Computed values

Formula	Space group	Case	experiment	Method	Calculated smallest valence-to-conduction band gap at the same k-point [eV]
MgGeN2	P21/c	+2% biaxial strain in the (010) plane	MgGeN2 (Pna21): band gap = 4.28 eV (film, optical transmittance)	HSE06	3.588